First-principles data

formula & space group & case & theory & remark & highest Γ-point phonon frequency [cm⁻¹] & lab value \\
\hline
Ti2HfCN2 & P3m1 & - & MACE-MPA-0 (machine-learned potential) & without LO-TO splitting & 582 & - \\
Pb3S2Se & P-3m1 & - & PET-MAD-S 1.6 (machine-learned potential) & without LO-TO splitting & 224 & - \\
hexagonal CdS & - & - & r2SCAN meta-GGA & without LO-TO splitting & 295 & CdS (F-43m): highest zone-centre phonon 246 cm⁻¹ (film, 4.1 nm, 100 K, in situ resonant Raman) \\
NdMnO3 & Pm-3m & - & MACE-MPA-0 (machine-learned potential) & not the ground state; without LO-TO splitting & 575 & NdMnO3 (Pnma): highest zone-centre phonon 606.2 cm⁻¹ (polarized micro-Raman at room temperature) \\
In2GaPSb2 & P3m1 & - & PET-MAD-S 1.6 (machine-learned potential) & without LO-TO splitting & 303 & - \\
PbGeSi4N8 & I-4 & - & PET-OMat-S (machine-learned potential) & without LO-TO splitting & 955 & - \\
NaMg4Sc & F-43m & - & DFT (PBEsol) & without LO-TO splitting & 354 & - \\
YPb2PS6 & Fm-3m & - & PET-MAD-S 1.6 (machine-learned potential) & without LO-TO splitting & 423 & - \\
B1 InN & - & - & DFT (PBEsol) & without LO-TO splitting & 274 & InN (F-43m): highest zone-centre phonon 457 cm⁻¹ (film, Raman scattering) \\
GeC & P63/mmc & at 0.5 GPa & GFN1-xTB (tight binding) & doubtful: it relaxed to a cell whose proportions differ from the given one's by over 8%; without LO-TO splitting & 813 & - \\
CuHf & Pm-3m & - & PET-OMat-S (machine-learned potential) & without LO-TO splitting & 140 & - \\
t-ZrO2 & - & +1% uniaxial strain along [110] & PET-OMat-S (machine-learned potential) & without LO-TO splitting & 613 & unstrained ZrO2 (tetragonal, P42/nmc): highest zone-centre phonon 648 cm⁻¹ (powder, Raman spectroscopy) \\
Na4AsBr & I4/mmm & -3% biaxial strain in the (001) plane & vdW-DF-C09 & without LO-TO splitting & 249 & - \\
cubic CaMoO3 & - & on the lattice of SrMoO3 & PBEsol+U & without LO-TO splitting & 654 & - \\
Sn2S3Se & P3m1 & at 1.5 GPa & PBE+D3(BJ) & without LO-TO splitting & 339 & - \\
Fe2PdMn & P3m1 & - & PET-OMat-S (machine-learned potential) & not the ground state; without LO-TO splitting & 265 & - \\
Ge2HfZrO6 & P4mm & - & SevenNet-0 (machine-learned potential) & without LO-TO splitting & 790 & - \\
SnCuO2 & Pm & - & MACE-MPA-0 (machine-learned potential) & without LO-TO splitting & 559 & - \\
In4PAs3 & P-43m & +1.6% uniaxial strain along [111] & GFN1-xTB (tight binding) & without LO-TO splitting & 319 & - \\
Al4PSb2As & Pmm2 & at 4 GPa & PET-MAD-S 1.6 (machine-learned potential) & without LO-TO splitting & 416 & - \\
NbSe2 & - & sheet, -0.75% biaxial strain in its plane & GFN1-xTB (tight binding) & without LO-TO splitting & 272 & - \\
ScInN2 & R-3m & +2% biaxial strain in the (10-10) plane, other dimensions held & DFT (PBE) & without LO-TO splitting & 534 & - \\
CdZnTe2 & P3m1 & - & PBE+D3 & without LO-TO splitting & 182 & - \\
CdCl2 & - & nanosheet & DFT (PBE) & without LO-TO splitting & 230 & - \\
C7Si5 & C2 & - & r2SCAN meta-GGA & without LO-TO splitting & 988 & - \\
SrMgCl4 & R-3m & - & PET-MAD-S 1.6 (machine-learned potential) & without LO-TO splitting & 298 & - \\
cubic ScN & - & +3% biaxial strain in the (001) plane & PET-OMat-S (machine-learned potential) & without LO-TO splitting & 335 & ScN (Fm-3m): highest zone-centre phonon 340.7 cm⁻¹ (film, spectroscopic ellipsometry) \\
TiMo & Cmmm & +1.2% shear strain between [100] and [010] & EAM (force field) & doubtful: it relaxed to a cell whose proportions differ from the given one's by over 8%; without LO-TO splitting & 294 & - \\
Cs4Au6S5 & P31m & +0.5% uniaxial strain along [0001] & DFT (PBEsol) & without LO-TO splitting & 356 & - \\
Ga2NP & P3m1 & on the lattice of Al2NP & MACE-MPA-0 (machine-learned potential) & without LO-TO splitting & 414 & - \\
NbP & P-6m2 & -1.5% biaxial strain in the (10-10) plane & DFT (PBEsol) & without LO-TO splitting & 385 & unstrained NbP (I41md): highest zone-centre phonon 391 cm⁻¹ (single crystal, Raman at room temperature) \\
AgLi6BiO6 & R-3m & - & MACE-MPA-0 (machine-learned potential) & without LO-TO splitting & 579 & - \\